First-principles data

| formula | space group | method | volume [Å³ per atom] | measured |
|---|---|---|---|---|
| ordered Mg0.5Hg0.25Zn0.25Se | P4mm | PBEsol | 21.3 | - |
| wurtzite aluminum arsenide | - | revPBE | 24.2 | AlAs (F-43m): volume 22.67 Å³/atom (diffraction) |